Computed values

compound; symmetry; system; theory; result; expt.
C6H6IN; P21/m; -; r2SCANh; calculated minimum direct band gap 4.520 eV; -
Be2F3I; Cm; +0.5% uniaxial strain along [010]; HSE06+D3; "calculated minimum direct band gap 6.091 eV; strain energy 0.114 meV/atom; uniaxial stress (tension positive) 0.524 GPa"; -
AgGaTe2; I-42d; +1% biaxial strain in the (001) plane; GLLB-SC; calculated minimum direct band gap 0.782 eV; unstrained AgGaTe2 (chalcopyrite, I-42d): band gap = 1.32 eV (direct)
C6H11NO5; No. 1; -; HSE06+D3(BJ); calculated minimum direct band gap 6.764 eV; -
C14H10Br2; No. 14; under an applied pressure of 0.5 GPa; HSE06+D3; "calculated minimum direct band gap 4.582 eV; directional harmonic mean hole mass ⟨1/m_h*⟩⁻¹ 4.662 mₑ"; -
ordered Zn0.5Hg0.5Se0.5Te0.5; No. 25; -; HSEsol; calculated minimum direct band gap 0.567 eV; -
ordered Sn0.125Ge0.625Si0.25; No. 25; -; hybrid DFT (HSE06); calculated minimum direct band gap 0.914 eV; -
ZrRuFeGe; No. 216; -; DFT (r2SCAN); calculated minimum direct band gap 0.407 eV; -
C20H16Br2; No. 2; under an applied pressure of 3 GPa; HSE06+D3; calculated minimum direct band gap 4.160 eV; -
rock-salt CaO; Fm-3m; -3.6% biaxial strain in the (110) plane, other dimensions held; HSE12; "calculated minimum direct band gap 6.102 eV; directional harmonic mean hole mass ⟨1/m_h*⟩⁻¹ 0.826 mₑ; strain energy 35.13 meV/atom; average in-plane stress (σ_xx + σ_yy)/2 (tensile > 0) -12.35 GPa"; unstrained CaO (NaCl type, Fm-3m): smallest direct gap = 6.88 eV (single crystal, 2 K, direct gap at X point)
C16H10HgN4S4; No. 5; under an applied pressure of 1 GPa; HSE06+D3; calculated minimum direct band gap 3.435 eV; -
ordered Ga0.625Al0.375Sb0.625As0.375; No. 6; -; hybrid DFT (HSE06); calculated minimum direct band gap 0.593 eV; -
TiPt2S3Se3; No. 156; (0001)-plane biaxial strain: +1.6%; r2SCAN+rVV10; calculated minimum direct band gap 0.351 eV; -
high-temperature hexagonal BaAl2O4; -; -1.2% strain applied along the [0001] axis; MS2; calculated minimum direct band gap 4.465 eV; BaAl2O4 (P63): optical gap = 6.5 eV (roughly, at 10 K, by ultraviolet excitation spectroscopy, on a powder)
NSe2; No. 204; -; HSE06+D3(BJ); calculated minimum direct band gap 0.636 eV; -
beta-SnS; Cmcm; +1% biaxial strain in the (010) plane; DFT (PBEsol); calculated minimum direct band gap 0.453 eV; unstrained SnS (orthorhombic puckered-layer (Pmcn), Pnma): smallest direct gap = 1.28 eV (300 K, polarized reflection/transmission)